Simulation summary

PET-MAD-S 1.6 (machine-learned potential) predicts that In2Ga3AlSb6 (space group Pmm2) has a mean atomic volume of 31.0 Å³ per atom. LDA gives TiMoSSe<sub>3</sub> (space group P3m1, trigonal) (+1.6% biaxial strain in the (0001) plane) a mean atomic volume of 19.8 Å³ per atom. r2SCAN predicts that Ag<sub>2</sub>SnCdCl<sub>6</sub> (space group R3, rhombohedral) has a mean atomic volume of 25.6 Å³ per atom. r2SCAN gives CuAgGa<sub>2</sub>S<sub>2</sub>Se<sub>2</sub> (space group P1, triclinic) a mean atomic volume of 21.6 Å³ per atom. PBEsol gives PbCd<sub>2</sub>SeTe<sub>2</sub> (space group Cm, monoclinic) (+0.75% uniaxial strain along [010]) a mean atomic volume of 35.4 Å³ per atom. MS0 gives HfGeAs (space group P4/nmm) a mean atomic volume of 18.1 Å³ per atom. PBEsol gives Pt2Mo-type MoNi<sub>2</sub> a mean atomic volume of 11.9 Å³ per atom. r2SCAN+D4 predicts that RbKAuAs (space group Ama2, orthorhombic) (at 1.5 GPa) has a mean atomic volume of 29.1 Å³ per atom. HSE06 gives ordered MgSn<sub>0.5</sub>Ge<sub>0.5</sub>O<sub>3</sub> (space group R3, rhombohedral) a mean atomic volume of 10.4 Å³ per atom. PBEsol predicts that InBNAs (space group R3m, rhombohedral) has a mean atomic volume of 14.4 Å³ per atom. PET-OMAD-S (machine-learned potential) gives ReB2-type RuB2 (space group P63/mmc) (+2% uniaxial strain along [0001]) a mean atomic volume of 8.8 Å³ per atom. Measurements on unstrained RuB2 (Pmmn) find a volume of 8.97 Å³/atom (diffraction). rVV10 predicts that TaW5Rh2 (space group P-4m2) has a mean atomic volume of 16.3 Å³ per atom. CHGNet 0.3.0+D3(BJ) (machine-learned potential) predicts that CuSeO<sub>3</sub> (copper selenite) (space group P-1, triclinic) (at 2 GPa) (remark: not the ground state) has a mean atomic volume of 12.5 Å³ per atom. As measured, CuSeO3 (P21/c) at ambient pressure has a volume of 13.36 Å³/atom (diffraction). r2SCAN predicts that LaZnGa (space group P6<sub>3</sub>/mmc, hexagonal) has a mean atomic volume of 23.5 Å³ per atom. HSE06 predicts that Ti<sub>2</sub>FeB<sub>6</sub> (space group R-3m, rhombohedral) has a mean atomic volume of 8.4 Å³ per atom. HSE06 gives BeHg<sub>2</sub>Zn<sub>2</sub>Te<sub>5</sub> (space group R3m, rhombohedral) a mean atomic volume of 30.1 Å³ per atom.